Simulation summary

compound; space group; theory; bulk modulus B [GPa]; experiment
TaV2C3; No. 164; r2SCAN; 297; -
PbSnS2; No. 11; r2SCAN+rVV10; 35; -
Nb4CoGe; No. 124; r2SCAN; 194; -
orthorhombic antiperovskite Ba3GeO; -; r2SCAN; 40; -
Y5Ni2Bi; I4/mcm; r2SCAN; 63; -
MgAl2SiP4; No. 26; r2SCAN; 85; -
LiFe2Rh2IrO8; No. 96; r2SCAN+U; 185; -
K2MgAu2; No. 71; r2SCAN+rVV10; 32; -
YAl3N4; No. 186; r2SCAN; 173; -
HfTe; P4/nmm; r2SCAN+rVV10; 54; -
Na3SnCl7; No. 8; r2SCAN+rVV10; 10; -
KAgTa2Si4O14; No. 4; r2SCAN; 93; -
Na4Zn3V3O12Cl; No. 161; r2SCAN; 40; -
Y2InBi3; No. 164; r2SCAN; 52; -
VTcN4H4; No. 57; r2SCAN+rVV10; 85; -
BaNi2F6; No. 162; r2SCAN+U; 72; -
barium disilicide; No. 141; r2SCAN+rVV10; 51; BaSi2 (Pnma): bulk modulus = 27.9 GPa
Ge2Te; No. 63; r2SCAN+rVV10; 36; -
magnesium antimonide; No. 206; r2SCAN; 42; Mg3Sb2 (trigonal CaAl2Si2-type, P-3m1): bulk modulus = 38 GPa (300 K, equation of state fit to powder XRD)
Lu2NiB3C3Bi; No. 146; r2SCAN; 109; -
SrFe4O7; No. 163; r2SCAN; 132; -
La2CoMnO6; P21/c; r2SCAN+U; 165; -
Rb3NiO3; No. 14; r2SCAN+U; 31; -
LiYTi2O6; No. 26; r2SCAN; 152; -